ordered Ge0.5Si0.5O2 (Pmn2_1), shear strain of +3% between the [001] and [100] directions / PBE+D3 / effective mass of electrons: 0.36 mₑ
Zr2AgC (P6_3/mmc), +1% biaxial strain parallel to (0001), zero out-of-plane strain / GGA-PBEsol / calculated bandgap energy: 0.00 eV
VSi5C6 (P-4m2) / GFN1-xTB (tight binding) / elastic stiffness c33: 249.7 GPa / elastic stiffness c44: 103.0 GPa
In2TeSe, sheet, +2% uniaxial strain in its plane, at right angles to a shortest lattice vector, other dimensions held / GGA-PBEsol / strain energy: 2.198 meV per atom / σ2D (uniaxial, tensile positive): 0.937 N/m
Al2Ga2P3As (Pm), at 2 GPa / HSE06@PBE / calculated direct gap Eg,dir: 2.138 eV
TiSiO4 (titanium orthosilicate) (P2), under uniaxial strain of +2.25% in the [010] direction / GGA-PBEsol / volume: 16.1 Å³ per atom
Hf2SnO6 (P-3m1) / GGA-PBEsol / effective mass of electrons: 0.57 mₑ
ZrCl2 (zirconium dichloride) (Fm-3m) / GGA-PBEsol / volumetric mass density: 4.475 g/cc / average nearest-neighbor distance: 2.693 angstrom / unit-cell parameter a: 6.220 angstrom / average nearest-neighbor distance at the 6-coordinate Cl site: 2.832 angstrom
PtNi3HfSi (P3m1) / SevenNet-l3i5 (machine-learned potential) (remark: without LO-TO splitting) / maximum zone-center phonon frequency (no LO-TO splitting): 392 cm^-1
beta-sodium disulfide, +0.5% (0001) biaxial strain / GGA-PBE / volume: 23.1 Å³ per atom; vs lab value: unstrained NaS (R-3m): volume = 26.23 Å³/atom (diffraction)
LiPd2Sn (Fm-3m) / GGA-PBE / volume: 16.0 Å³ per atom; vs lab value: volume = 15.36 Å³/atom (diffraction)
AuCu3-type ScIn3 (Pm-3m) / PET-MAD-S 1.6 (machine-learned potential) / volume: 22.6 Å³ per atom; vs lab value: volume = 22.18 Å³/atom (diffraction)
GeF2 (germanium difluoride) (Pnma), +1.5% biaxial strain parallel to (001), zero out-of-plane strain / PBE+D3(BJ) / average nearest-neighbor distance: 1.898 angstrom / shortest Ge nearest-neighbour distance: 1.849 angstrom / first-shell Ge bond distance (max.): 1.996 angstrom
ordered Cd0.5Zn0.5Se (P3m1), +1% biaxial strain parallel to (0001), zero out-of-plane strain / B3PW91 / calculated bandgap energy: 1.88 eV; vs lab value: unstrained Cd0.5Zn0.5Se (alloy, F-43m): band gap = 2.1 eV (experimental value quoted from Adachi's 2009 compilation)
Sn3SiC2 (P3m1), at 2 GPa / LDA / volume: 17.4 Å³ per atom
Li5V2Fe5O12 (C2) / r²SCAN / highest spin magnetic moment among all atomic sites: 4.080 Bohr magnetons
GeSiCSn (Pmn21), -1% uniaxial strain along [001] / GGA-PBEsol / first-shell C bond distance (max.): 1.877 angstrom / average transverse strain: 0.316 %
ordered Sn0.25Si0.75Se2 (P-4) / LDA / ΔEf: -0.36 eV atom⁻¹
GaAl3PSb3 (Cm) / HSE06@PBE / calculated direct gap Eg,dir: 1.025 eV
CuSbCl4 (P2/m) / HSE06 / calculated bandgap energy: 1.49 eV
defect chalcopyrite cadmium thiogallate (I-4) / GGA-PBE (remark: without LO-TO splitting) / maximum zone-center phonon frequency (no LO-TO splitting): 341 cm^-1; vs lab value: highest zone-centre phonon = 363 cm⁻¹ (single crystal, room-temperature Raman)
NaLaVO4 (I4mm), spins ferromagnetic / LDA / highest spin magnetic moment among all atomic sites: 0.541 Bohr magnetons
GaAl2P3 (Cm), under uniaxial strain of +3% in the [001] direction / GFN1-xTB (tight binding) / volume: 22.2 Å³ per atom
Er6Mn23C (Fm-3m) / GGA-PBE / unit-cell parameter a: 11.99 angstrom